Computed values

SOGGA11 run on tetragonal Sr2Mn3Bi2O2 (I4/mmm, #139), antiferromagnetic order between adjacent (100) planes finished: DOS near E_F (about ±0.4 eV) = 0.481 states/eV per atom, largest on-site spin moment = 4.027 Bohr magnetons
HSE06 run on orthorhombic LiScTe2 (Pmma, #51) (remark: doubtful: it includes the strain energy of another functional's geometry) finished: total-energy difference E − E(ordered P-3m1) = 74.38 meV/atom
MACE-MPA-0 (machine-learned potential) run on orthorhombic Ni3HgAlGa (Pmmm, #47), -1% isotropic strain within the (001) plane finished: elastic strain energy = 0.972 meV/atom, direction-averaged in-plane stress σ_ip (positive for tension) = -1.165 GPa
LDA run on trigonal CdZn2Se3 (P3m1, #156) (remark: doubtful: it includes the strain energy of another functional's geometry) finished: formation energy per atom = -0.60 eV atom⁻¹
r²SCAN+SOC run on orthorhombic BaZnHgGa2 (Imm2, #44) finished: DOS near E_F (about ±0.2 eV) = 0.395 states/eV per atom
r2SCAN run on cubic Mn3B7O13Br, 120° magnetically ordered state finished: theoretical lowest direct band-gap energy E_dir = 2.867 eV
PBEsol+D3(BJ) run on tetragonal CaC2 (I4/mmm, #139), at 2 GPa finished: V/N = 14.5 Å³ per atom; vs measured: CaC2 (P-1) at ambient pressure: volume = 16.32 Å³/atom (diffraction)
optB88-vdW run on rhombohedral Ni3Pb4 (R-3m, #166) finished: DOS near E_F (about ±0.2 eV) = 0.540 states/eV per atom
PBEsol0 run on monoclinic AuInGeSe2S2 (C2, #5), +1.6% [100] uniaxial strain, lateral dimensions fixed finished: theoretical band gap = 2.28 eV
r2SCAN run on LiOsBr6 (R-3m), at 1 GPa finished: V/N = 31.6 Å³ per atom
SCAN+rVV10 run on tetragonal SrAg6Si2 (P4/mmm, #123) finished: DOS near E_F (about ±0.2 eV) = 0.275 states/eV per atom
BEEF-vdW run on HfSb (Fm-3m) (remark: doubtful: it includes the strain energy of another functional's geometry) finished: formation energy per atom = -0.23 eV atom⁻¹